rev-vdW-DF2 predicts that scheelite-type PbWO4 (I41/a) has an isotropic shear modulus of 26.2 GPa, a Young's modulus (isotropic average) of 70.1 GPa, an orientation-averaged Poisson's ratio of 0.338, an elastic stiffness coefficient c11 of 110 GPa, an elastic stiffness coefficient c12 of 67.6 GPa and an elastic stiffness coefficient c13 of 51.3 GPa.
r2SCAN meta-GGA predicts that monoclinic MnB4 (P2_1/c) has a cohesive energy per atom of 5.81 eV/atom.
revPBE predicts that B6P (R-3m) has an a-axis lattice constant of 6.019 angstrom and a lattice parameter c of 11.913 angstrom. In experiments on it, a = 5.992, c = 11.861 Å (rhombohedral, ceramic, hexagonal setting, powder X-ray diffraction).
OFR2 predicts that NbRh3 (Pm-3m) has a volume of 14.3 Å³ per atom. Experimentally, it has a volume of 14.43 Å³/atom (diffraction).
HSEsol gives Mg10Si3O14(OH)4 (Pnn2) an isotropic shear modulus of 101 GPa, a Young's modulus (isotropic average) of 250 GPa, an orientation-averaged Poisson's ratio of 0.235, an elastic stiffness coefficient c11 of 290 GPa, an elastic stiffness coefficient c12 of 73.9 GPa and an elastic stiffness coefficient c13 of 99.0 GPa. As measured, Mg10Si3O14(OH)4 (superhydrous B, Pnnm) has a shear modulus of 96.99 GPa (Hill average of single-crystal elastic constants) and a Poisson's ratio of 0.24 (Hill average of single-crystal elastic constants).
PET-OMat, harmonic, on a structure that the potential relaxed and DFT didn't gives rocksalt NiO a zone-centre transverse optical phonon frequency of 329 cm⁻¹. Experiment gives it a zone-centre TO phonon of 401 cm⁻¹ (298 K, infrared absorption).
r²SCAN+rVV10 predicts that tetragonal Na2Ti2As2O (I4/mmm) has a ΔHf of -1.45 eV/atom.
AM05 gives cubic DyNiSb (F-43m) a volume of 20.4 Å³ per atom. In the lab, DyNiSb (F-43m) shows a volume of 20.92 Å³/atom (diffraction).
r²SCAN0 predicts that CdI2-type GeI2 (P-3m1) has an a-axis lattice constant of 4.259 angstrom and a lattice parameter c of 7.152 angstrom. Measurements on GeI2 (P-3m1) find a = 4.245 Å (CdI2 type).
HSE06 hybrid DFT gives ferroelectric NaNO2 a bulk modulus of 26 GPa. When it is measured, the bulk modulus is 21.9 GPa (single crystal, X-ray diffraction in a diamond anvil cell).
GGA-PBEsol gives tetragonal ErVO4 (I4_1/amd) an isotropic shear modulus of 54.6 GPa, a Young's modulus (isotropic average) of 146 GPa, an orientation-averaged Poisson's ratio of 0.335, an elastic stiffness coefficient c11 of 267 GPa, an elastic stiffness coefficient c12 of 55.2 GPa and an elastic stiffness coefficient c13 of 91.8 GPa. Measurements on it find a C11 of 256.6 GPa (Brillouin scattering), a C12 of 53 GPa (Brillouin scattering) and a C13 of 79 GPa (Brillouin scattering).
HSEsol gives orthorhombic LiEuPSe4 (Ama2) a volume of 25.2 Å³ per atom.